Computed values

Formula	Symmetry	Case	Method	Result	experiment
trigonal Ru7Ir5	P3m1	Co on the Ru site (CoRu) (site 4 of 7), 4.76% Co	r²SCAN	unit-cell edge length a 2.713 Å; lattice parameter c 25.83 Å; ⟨dNN⟩ (dopant site, 12-fold coordination) 2.644 Å; relative change in mean atomic volume -0.580 %	-
tetragonal Ag5Cu4	I4mm	-	r²SCAN	unit-cell edge length a 2.835 Å; lattice parameter c 32.94 Å	-
monoclinic CsKO2	C2/c	Sr on the K site (SrK), 1 in 8	r²SCAN	unit-cell edge length a 7.247 Å; lattice parameter b 7.672 Å; lattice parameter c 6.977 Å; ⟨dNN⟩ (dopant site, 4-fold coordination) 2.468 Å; relative change in mean atomic volume 4.642 %	-
RhCo7	Fm-3m	Pt substituting for Rh, 1 in 4	r²SCAN	unit-cell edge length a 7.154 Å; ⟨dNN⟩ (dopant site, 12-fold coordination) 2.542 Å; relative change in mean atomic volume 0.341 %	-
orthorhombic Ga3AlNP3	Pmm2	In on the Ga site (InGa) (site 3 of 3), 1 in 12	r²SCAN	unit-cell edge length a 3.724 Å; lattice parameter b 3.727 Å; lattice parameter c 10.42 Å; ⟨dNN⟩ (dopant site, 4-fold coordination) 2.472 Å; relative change in mean atomic volume 1.607 %	-
FeCo3Ni3	I4mm	-	r²SCAN	unit-cell edge length a 2.469 Å; lattice parameter c 24.80 Å; volumetric mass density 8.977 g/cm³; average nearest-neighbor distance 2.460 Å; average distance from Fe to its 12 nearest neighbors 2.510 Å	-
HgZnSe2	I-42d	Ga substituting for Zn, 1 in 8	r²SCAN	unit-cell edge length a 5.985 Å; lattice parameter c 11.69 Å; ⟨dNN⟩ (dopant site, 4-fold coordination) 2.451 Å; relative change in mean atomic volume 1.288 %	-
tetragonal Sr2RuNiSi2	P-4m2	-	r²SCAN	unit-cell edge length a 3.991 Å; lattice parameter c 9.058 Å; volumetric mass density 4.501 g/cm³; average nearest-neighbor distance 2.625 Å; average distance from Ni to its 4 nearest neighbors 2.331 Å	-
trigonal MoN (molybdenum mononitride)	P3m1	La on the Mo site (LaMo), 1 in 18	r²SCAN	unit-cell edge length a 2.890 Å; lattice parameter c 2.914 Å; ⟨dNN⟩ (dopant site, 6-fold coordination) 2.407 Å; relative change in mean atomic volume 4.609 %	-
tetragonal SrAgCuSi2	I-4m2	Pt on the Ag site (PtAg), 1 in 5	r²SCAN	unit-cell edge length a 4.286 Å; lattice parameter c 10.12 Å; ⟨dNN⟩ (dopant site, 4-fold coordination) 2.413 Å; relative change in mean atomic volume -0.930 %	-
orthorhombic perovskite YbVO3	-	-	PBEsol	unit-cell edge length a 5.456 Å; lattice parameter b 7.467 Å; lattice parameter c 5.197 Å; volumetric mass density 8.533 g/cm³; average nearest-neighbor distance 2.006 Å; shortest interatomic distance 1.932 Å	a = 5.566, b = 7.545, c = 5.232 Å (diffraction, on the paper's own axes)
Ti2ZnN MAX phase	-	Nb on the Ti site (NbTi), 1 in 16	r²SCAN	unit-cell edge length a 3.008 Å; lattice parameter c 13.34 Å; ⟨dNN⟩ (dopant site, 3-fold coordination) 2.150 Å; relative change in mean atomic volume 0.489 %	-
rhombohedral Ga5AlN4P2	R3	-	HSE06	unit-cell edge length a 5.874 Å; lattice parameter c 16.73 Å	-
tetragonal SrRhAuGa2	P4/nmm	-	r²SCAN	unit-cell edge length a 4.392 Å; lattice parameter c 10.44 Å; volumetric mass density 8.687 g/cm³; average nearest-neighbor distance 2.701 Å; shortest interatomic distance 2.474 Å	-
orthorhombic Ba4B2N4O	Cmce	Cs on the Ba site (CsBa) (10-fold site), 1 in 16	r²SCAN	unit-cell edge length a 15.98 Å; lattice parameter b 7.291 Å; lattice parameter c 7.321 Å; ⟨dNN⟩ (dopant site, 10-fold coordination) 3.120 Å; relative change in mean atomic volume 0.963 %	-
hexagonal LaPdGa	P-6m2	Hg on the Ga site (HgGa), 1 in 12	r²SCAN	unit-cell edge length a 4.500 Å; lattice parameter c 3.956 Å; ⟨dNN⟩ (dopant site, 3-fold coordination) 2.767 Å; relative change in mean atomic volume 0.372 %	-
trigonal In2Al4P3Sb3	P3m1	Cd on the In site (CdIn) (next to 3 P and 1 Sb), 1 in 8	PBEsol	unit-cell edge length a 4.175 Å; lattice parameter c 20.74 Å; ⟨dNN⟩ (dopant site, 4-fold coordination) 2.586 Å; relative change in mean atomic volume -0.536 %	-
Hf2ZrCN2	C2/m	H substituting for N, 1 in 10	r²SCAN	unit-cell edge length a 5.615 Å; lattice parameter b 9.748 Å; lattice parameter c 3.244 Å; ⟨dNN⟩ (dopant site, 6-fold coordination) 2.368 Å; relative change in mean atomic volume 0.133 %	-
tetragonal Si3Ge2Sn	I-4m2	As on the Sn site (AsSn), 11.1% As	r²SCAN	unit-cell edge length a 4.011 Å; lattice parameter c 17.13 Å; ⟨dNN⟩ (dopant site, 4-fold coordination) 2.514 Å; relative change in mean atomic volume -0.642 %	-
trigonal In2AlAsSb2	P3m1	-	r²SCAN	unit-cell edge length a 4.437 Å; lattice parameter c 21.78 Å	-
hexagonal ScAgGe	P-6m2	Al on the Ge site (AlGe), 1 in 12	r²SCAN	unit-cell edge length a 4.342 Å; lattice parameter c 6.899 Å; ⟨dNN⟩ (dopant site, 10-fold coordination) 2.870 Å; relative change in mean atomic volume 0.155 %	-
cubic MgIn7	Fm-3m	-	r²SCAN	unit-cell edge length a 9.319 Å	-
tetragonal YCu4P2	P42/mnm	-	r²SCAN	unit-cell edge length a 7.212 Å; lattice parameter c 3.777 Å	-
cubic In3BN4	P-43m	-	r²SCAN	unit-cell edge length a 4.641 Å	-